DFT results

According to PBEsol, orthorhombic O1 Pb1 [#38] has a mean atomic volume of 23.6 A^3/atom. Experiment gives O1 Pb1 (P4/nmm) a volume of 19.83 Å³/atom (295 K, diffraction). At the PBEsol level, TaIr2 [Cmmm] shows a mean atomic volume of 15.1 A^3/atom. According to r²SCAN, Ni2GeSe4 [Fd-3m] has a formation energy of -0.25 eV atom⁻¹. According to SevenNet-0+D3(BJ) (machine-learned potential), monoclinic Cd4 Hg1 S4 Te1 [#8] has a lowest zone-centre optic mode frequency (negative when imaginary) of 25.92 cm^-1.